Calculated properties

Task: estimate the PBE0@PBE result for a freestanding sheet of ordered HfSe1.5S0.5 (+1.6% uniaxial strain along a shortest lattice vector, other dimensions held).
Answer: electron affinity χ 4.37 eV

Q: What does optB88-vdW give for Ga5BN4Sb2 (space group P3m1, #156)?
A: The volume per atom is 16.0 A^3/atom.

In experiments on Si3N4 (P63/m), the highest zone-centre phonon is 1047 cm⁻¹ (Raman).
Task: estimate the GGA-PBEsol result for β-Si3N4 (remark: without LO-TO splitting).
Answer: highest phonon wavenumber at q = 0 (without LO–TO splitting) 1043 cm-1

Task: estimate the GGA-PBEsol result for CoAg4 (space group P-1).
Answer: electronic density of states near the Fermi level (within about 0.4 eV) 0.842 states/eV per atom and highest spin moment of any atom 1.767 Bohr magnetons